DFT results

2H-tungsten diselenide by PBE+D3(BJ) → unit cell dimension a 3.277 Å, cell parameter along the c axis 12.77 Å, volumetric mass density 9.553 g/cm³, mean nearest-neighbour distance 2.534 Å, minimum distance from Se to its nearest neighbors 2.534 Å, longest Se–neighbour distance in the first coordination sphere 2.534 Å; vs experimental value: a = 3.28, c = 12.98 Å (hexagonal), density 9.2 g/cm³ (hexagonal, 298 K)
NiAs-type BaO (P63/mmc), -1% biaxial strain in the (0001) plane by GGA-PBE → unit cell dimension a 3.774 Å, cell parameter along the c axis 6.666 Å, volumetric mass density 6.194 g/cm³, mean nearest-neighbour distance 2.743 Å, minimum distance from Ba to its nearest neighbors 2.743 Å, longest Ba–neighbour distance in the first coordination sphere 2.743 Å; vs experimental value: unstrained BaO (cubic, Fm-3m): density 5.992 g/cm³ (single crystal, 298 K)
spinel zinc gallate (#227), +2.4% [111] uniaxial strain by GGA-PBEsol → unit cell dimension a 8.387 Å, volumetric mass density 6.056 g/cm³, mean nearest-neighbour distance 1.987 Å, minimum distance from Zn to its nearest neighbors 1.978 Å, longest Zn–neighbour distance in the first coordination sphere 2.001 Å, mean transverse normal strain -0.579 %; vs experimental value: unstrained ZnGa2O4 (Fd-3m): density 6.1544 g/cm³; unstrained ZnGa2O4 (spinel, Fd-3m): a = 8.37 Å
monoclinic Na2MgGeO4 (#12), biaxial ε_∥ = +3%, (001) plane by GGA-PBEsol → unit cell dimension a 11.13 Å, b-axis lattice constant 3.079 Å, cell parameter along the c axis 5.129 Å, volumetric mass density 3.981 g/cm³, mean nearest-neighbour distance 2.045 Å, minimum distance from Ge to its nearest neighbors 1.872 Å
orthorhombic PtNiSi2 (#26), biaxial ε_∥ = +2.4%, (010) plane by GGA-PBE → unit cell dimension a 3.584 Å, b-axis lattice constant 11.44 Å, cell parameter along the c axis 5.531 Å, volumetric mass density 9.083 g/cm³, mean nearest-neighbour distance 2.363 Å, minimum distance from Ni to its nearest neighbors 2.335 Å
hexagonal LaNiZn (#189) by GGA-PBEsol → unit cell dimension a 7.115 Å, cell parameter along the c axis 3.900 Å, volumetric mass density 7.663 g/cm³, mean nearest-neighbour distance 2.719 Å; vs experimental value: a = 7.285, c = 3.938 Å (single crystal, single-crystal diffraction)
monoclinic Ni3Sn2Sb2 (#12), +0.5% [001] uniaxial strain by GGA-PBE → unit cell dimension a 12.32 Å, b-axis lattice constant 4.086 Å, cell parameter along the c axis 5.331 Å, volumetric mass density 8.336 g/cm³, mean nearest-neighbour distance 2.595 Å, minimum distance from Sb to its nearest neighbors 2.541 Å
CaSrZr2O6 (P4/mmm) by GGA-PBEsol → unit cell dimension a 4.117 Å, cell parameter along the c axis 8.233 Å, volumetric mass density 4.832 g/cm³, mean nearest-neighbour distance 2.224 Å
rhombohedral ScZnAlO4 (#160) by GGA-PBEsol → unit cell dimension a 3.214 Å, cell parameter along the c axis 25.23 Å, volumetric mass density 4.444 g/cm³, mean nearest-neighbour distance 1.924 Å, minimum distance from Zn to its nearest neighbors 1.945 Å, longest Zn–neighbour distance in the first coordination sphere 1.974 Å
tetragonal SmFe2Sb2 (#139) by GGA-PBE → unit cell dimension a 4.014 Å, cell parameter along the c axis 13.49 Å, volumetric mass density 7.729 g/cm³, mean nearest-neighbour distance 2.755 Å
tetragonal Ni3Cu4 (#139) by GGA-PBEsol → unit cell dimension a 2.487 Å, cell parameter along the c axis 24.64 Å, volumetric mass density 9.381 g/cm³, mean nearest-neighbour distance 2.464 Å
tetragonal CuFeNbO4 (#95) by PBE+U → unit cell dimension a 6.332 Å, cell parameter along the c axis 9.213 Å
rhombohedral Co3PtPd8Ni4 (#160) by GGA-PBEsol → unit cell dimension a 2.660 Å, cell parameter along the c axis 101.9 Å, volumetric mass density 11.64 g/cm³, mean nearest-neighbour distance 2.549 Å, minimum distance from Pd to its nearest neighbors 2.565 Å, longest Pd–neighbour distance in the first coordination sphere 2.800 Å
rhombohedral GeSb2S2Te2 (#160), under 6 GPa by rev-vdW-DF2 → unit cell dimension a 3.946 Å, cell parameter along the c axis 36.70 Å, volumetric mass density 6.395 g/cm³, mean nearest-neighbour distance 2.754 Å, minimum distance from S to its nearest neighbors 2.542 Å, longest S–neighbour distance in the first coordination sphere 2.661 Å
triclinic Li2Al2SiGe3O12 (#1) by GGA-PBE → unit cell dimension a 5.436 Å, b-axis lattice constant 6.523 Å, cell parameter along the c axis 6.581 Å, volumetric mass density 3.892 g/cm³, mean nearest-neighbour distance 1.765 Å, minimum distance from Ge to its nearest neighbors 1.714 Å
rhombohedral Li2TaNbO6 (#148), under 6 GPa by GGA-PBEsol → unit cell dimension a 5.093 Å, cell parameter along the c axis 13.60 Å, volumetric mass density 6.257 g/cm³, mean nearest-neighbour distance 1.943 Å, minimum distance from Ta to its nearest neighbors 1.971 Å, longest Ta–neighbour distance in the first coordination sphere 1.971 Å